VS2 [R3m], uniaxial strain ∥ [1-100]: -1.2% by rVV10 -> atomic volume 18 Å^3/atom
ordered ZnTe0.5S0.5 [Pmc21] by PET-OMat-S (machine-learned potential) -> directionally averaged lattice thermal conductivity κL at room temperature 9.778 W/m·K, orientation-averaged phonon thermal conductivity at room temperature for isotopically pure material 10.21 W/m·K
Au4CuSi [P4/mmm] by r2SCAN -> ρλ product along [001] 10.29 10⁻¹⁶ Ω m²
Cd5Hg2S6Se [Imm2], uniaxial strain ∥ [100]: +1% by HSE06 -> longest center-to-vertex distance in the Se coordination polyhedron 2.654 Å, strain averaged over the two transverse directions -0.356 %
scheelite-type CaMoO4 [I41/a] by r2SCAN+D3(BJ)-ATM -> ε(0) 11 [experimental value: static permittivity 9.5 (ceramic, microwave, sintered with Y2O3-Li2O aid at 775 C)]
Cs2AgCl7 [I4/mmm], +1.6% uniaxial strain along [001] by r2SCAN (remark: doubtful) -> average high-frequency dielectric constant 4.625, static refractive index n(0) averaged over directions 2.151
AgCu7 [P4/mmm] by SevenNet-l3i5 (machine-learned potential) -> isotropic shear modulus μ (Hill approximation) 37.54 GPa, Hill Young's modulus EH 103.2 GPa, c11 191.9 GPa, c12 89.20 GPa, c13 127.2 GPa, c33 155.9 GPa
FeCo2Rh [I-4m2], at 4 GPa by r2SCAN -> lattice parameter a 3.630 Å, unit-cell parameter c 7.230 Å, mass per unit volume 9.643 g cm⁻³, mean nearest-neighbor separation 2.562 Å, mean distance d_avg of the 12 nearest atoms from the Co site 2.563 Å
FrKBr2 [R-3m] by LDA (VWN) -> calculated minimum vertical band gap 3.584 eV
KCuO [I4/mmm] by HSE06 -> lattice parameter a 9.358 Å, unit-cell parameter c 5.503 Å, mass per unit volume 3.271 g cm⁻³, mean nearest-neighbor separation 2.127 Å, distance from copper to the closest atom in its first coordination shell 1.827 Å, longest center-to-vertex distance in the Cu coordination polyhedron 1.827 Å [experimental value: a = 9.35, c = 5.44 Å (diffraction); KCuO (KAgO type, I-4m2): density 3.27 g/cm³ (directly measured density)]
ZrSnC2 [P3m1] by SCAN+rVV10 -> atomic volume 16 Å^3/atom
Na3AgAu2F6 [C2/m] by evGW0@r2SCAN -> calculated band-gap energy 4.2 eV